Crystal & Symmetry & System & Theory & Result & lab value \\
\hline
TiTaNbCo$_{9}$ & P4mm & +1.6% equibiaxial strain in (100) & MACE-MPA-0 (machine-learned potential) & atomic volume 12.2 Å^3/atom & - \\
HfTi2VO8 & Cmmm & +0.8% biaxial strain in the (010) plane & LDA & atomic volume 10.6 Å^3/atom & - \\
TaN & Fm$\bar{3}$m & keeping the VN lattice & PBEsol & DOS near E$_{F}$ (about ±0.2 eV) 0.309 states/eV per atom; average band velocity magnitude at E$_{F}$ 12.04 10⁵ m/s & - \\
Rb$_{2}$Sn$_{2}$O$_{3}$ & R$\bar{3}$m & -0.5% equibiaxial strain in (0001) & PBE & lattice parameter a 6.207 Å; c-axis lattice parameter 15.36 Å; ρ$_{calc}$ 4.437 g/cm³; average nearest-neighbor distance 2.374 Å; shortest O–neighbor distance in the first coordination shell 2.078 Å; longest center-to-vertex distance in the O coordination polyhedron 2.078 Å & unstrained Rb2Sn2O3 (R-3m): a = 6.086, c = 15.101 Å (diffraction) \\